Calculated properties

## RbCuZrS3 (Cmcm)
r2SCAN meta-GGA results
average volume per atom: 22.7 A^3/atom

## vacancy-ordered double perovskite Cl6Rb2Sn
HSEsol results
average volume per atom: 28.7 A^3/atom
experiment: volume = 28.94 Å³/atom (diffraction)

## ISbTe (C2/m, no. 12)
HSE06 hybrid DFT results
computed bandgap: 1.29 eV
experiment: ISbTe (phase not stated): optical gap = 1.25 eV (along c, light polarised E parallel to c)

## potassium indium telluride KInTe2 (I4/mcm, no. 140)
DD-r²SCANH with spin-orbit coupling results
lowest direct band-to-band transition energy minus band gap in DD-r2SCANH: 0.38 eV